Calculated properties

HSE06 with independent particles run on CuCoBr4 (I-4) finished: electronic permittivity by independent particles on HSE06's bands = 3.86, absorption coefficient at 193 nm on HSE06's bands = 20.529 per μm
Boltzmann equation in r²SCAN+U run on rhombohedral Mn1 O3 Ti1 (R3c, No. 161) (remark: without scattering by spins) finished: ratio of the best direction's lattice thermal conductivity to the worst's at 300 K by the Boltzmann equation in r2SCAN+U = 1.02, lattice thermal conductivity in its worst direction at 300 K by the Boltzmann equation in r2SCAN+U = 7.40 W/(m K), mean lattice thermal conductivity in r2SCAN+U at 300 K = 7.50 W/(m K)
r²SCAN run on hexagonal Al3 Mn1 Ta2 (P6₃/mmc, No. 194) finished: energy of formation = -0.36 eV per atom
r²SCAN run on tetragonal Sc2 Se1 Si1 (I4₁/amd, No. 141), temperature: 300 finished: share of the heat-carrying phonons' scattering that is by four-phonon collisions at 300 K by the Boltzmann equation in r2SCAN = 9.4 %, free path beyond which half of the heat is carried at 300 K by the Boltzmann equation in r2SCAN = 34.5 nm
r²SCAN+rVV10 run on NaZn2InTe4 (I-4) finished: energy of formation = -0.57 eV per atom
HSE run on trigonal O6 Sc2 W1 (P321, No. 150) finished: theoretical band gap = 4.55 eV
r²SCAN run on beta-Si₃N₄ finished: volume = 10.4 Å³ per atom [measured: volume 10.40 Å³/atom (295 K, diffraction)]
r²SCAN run on cubic Ge1 O8 Ti3 (P-43m, No. 215) finished: lattice thermal conductivity in its best direction at 300 K by the Boltzmann equation in r2SCAN = 3.35 W/(m K)
HSE run on lead-tin yellow type I (Pb₂SnO₄) (P4₂/mbc, No. 135) finished: theoretical least direct gap = 3.32 eV, density = 8.01 g/cm³, energy above competing phases = -18 meV/atom
the bands' velocities (r²SCAN, with PBEsol's spin-orbit correction) run on tetragonal B2 C1 Lu1 Ni2 (I4/mmm, No. 139) finished: plasma energy in r2SCAN, with any correction for spin-orbit coupling = 4.73 eV
r²SCAN+rVV10 run on Mg4ZnIn3 (P4/mmm), (110) surface finished: work function = 3.99 eV
r²SCAN+rVV10 run on tetragonal Pb1 Si3 (P-4m2, No. 115) finished: density = 5.01 g/cm³, energy above competing phases = 295 meV/atom, cohesive energy = 4.09 eV/atom, states at Fermi level = 0.04 per eV per atom
r²SCAN run on orthorhombic Al1 Cu1 S1 Se1 (I2₁2₁2₁, No. 24) finished: lattice thermal conductivity in its best direction at 300 K by the Boltzmann equation in r2SCAN = 5.20 W/(m K)
G0W0 from r²SCAN run on BaLa2PtO5 (P4/mbm) finished: theoretical excess of the least direct gap over the band gap by G0W0, before the exciton = 0.27 eV
r²SCAN run on monoclinic Ga2 Se5 (C2/m, No. 12) finished: electronic permittivity by r2SCAN = 8.78
HSE run on wurtzite MgTe (P63mc) finished: electronic permittivity = 4.97, lowest optical vibration at Γ = 41 cm⁻¹, highest vibration at Γ, with the longitudinal shift = 287 cm⁻¹